First-principles data

HgCsBr3 in Pm-3m, No. 221, -3% strain applied along the [111] axis; DFT-HSE06; theoretical band gap: 0.00 eV [measured: unstrained HgCsBr3 (trigonal noncentrosymmetric, P32): band gap 3.0 eV (powder, UV-vis diffuse reflectance)]
Zn2MgO3 in Cm, No. 8, -2% strain applied along the [010] axis; MACE-MPA-0 (machine-learned potential); strain energy: 1.947 meV atom⁻¹; axial stress under uniaxial loading (tensile positive): -2.551 GPa
GaSbSe2Te, sheet, +3% biaxial strain in its plane; PET-MAD-S 1.6 (machine-learned potential); strain energy: 13.67 meV atom⁻¹; average in-plane stress (tensile positive): 2.605 N/m
half-Heusler YPdBi in F-43m, +1% uniaxial strain along [110]; DFT-PBE; strain energy: 0.600 meV atom⁻¹; axial stress under uniaxial loading (tensile positive): 0.972 GPa
In2Sc3N5 in R-3m, No. 166; DFT-PBE; atomic volume: 12.1 Å³/atom
Pb4Li9 in P6_3/mmc, No. 194; RPBE; DOS within ~0.4 eV of EF: 0.270 states/eV per atom
Zr2N2O in I4/mmm, No. 139, at 3 GPa; DFT-PBEsol; min. optical phonon freq. at Γ (imag. as negative): 144.9 cm^-1
TaWNbP3 in Cm; DFT-r2SCAN; atomic volume: 15.4 Å³/atom
chromium thiobromide (CrSBr) in Pmmn, No. 59; vdW-DF-cx; atomic volume: 21.4 Å³/atom
AlScGaInO6 in R3, No. 146, +1.5% strain applied along the [0001] axis; DFT-PBE; electron band mass: 0.34 mₑ
Ta2NbWO8 in P2/m; DFT-PBEsol; DOS within ~0.4 eV of EF: 0.442 states/eV per atom
GaInO3 in R32, No. 155; PBE0@PBE; theoretical min. direct gap: 3.759 eV [measured: GaInO3 (β-Ga2O3 type, C2/m): band gap 3.3 eV (approximate)]
CuNi in Pmma, No. 51; RPBE; E − E(P-6m2 ordering): 31.54 meV atom⁻¹
Nb4TaC5 in P-6m2, No. 187; PET-OMat-S (machine-learned potential); incompressibility: 269 GPa
V2Nb5C3N4 in Imm2, No. 44, +2.4% (001) biaxial strain, out-of-plane dimension fixed; DFT-PBEsol; DOS within ~0.4 eV of EF: 0.578 states/eV per atom; strain energy: 25.74 meV atom⁻¹; mean in-plane stress σ∥ (positive = tensile): 16.38 GPa
tetragonal BaTiO3 in P4mm, at 8 GPa; PET-OMAD-S (machine-learned potential); atomic volume: 12.0 Å³/atom [measured: BaTiO3 (P4mm) at ambient pressure: volume 12.86 Å³/atom (diffraction)]
In3P2As in Cm, No. 8, -1% (001) biaxial strain; HSE06@PBE; theoretical min. direct gap: 0.958 eV
HfSi3O8 in P2, No. 3, -1.5% (001) biaxial strain; DFT (LDA); electron band mass: 0.87 mₑ
SnSi4CGe4 in Cm, No. 8, +0.8% (001) biaxial strain; DFT-PBEsol; DOS within ~0.2 eV of EF: 0.081 states/eV per atom; strain energy: 1.254 meV atom⁻¹; mean in-plane stress σ∥ (positive = tensile): 1.315 GPa
Mo3NbTi2 in Cmmm, No. 65, -2.4% (001) biaxial strain; MACE-MPA-0 (machine-learned potential); atomic volume: 15.9 Å³/atom
Ru4GeSi3 in R3, No. 146; DFT-PBE (remark: doubtful: it includes the strain energy of another functional's geometry); formation energy: -0.48 eV/atom
α-cesium trichlorochromate(II), in the ferromagnetic phase; DFT-HSE06; largest single-site spin moment (m_max): 3.806 μB [measured: CsCrCl3 (phase not stated): ordered moment 3.2 μB (for Cr, neutron diffraction)]
SnHgAg2Se4 in I-42m, No. 121; MACE-MPA-0 (machine-learned potential); incompressibility: 40 GPa
AlGa7N8 in Cm, No. 8, ε = -1.5% along [010], all other strain components zero; DFT (LDA); electron band mass: 0.19 mₑ